Benchmark for Er2Mo2C3 (C2/m)

Volume
- calculated, DFT-r2SCAN: 14.44 Å³/atom
- calculated, r2SCAN+rVV10: 14.31 Å³/atom
- expt.: 14.35 Å³/atom (diffraction)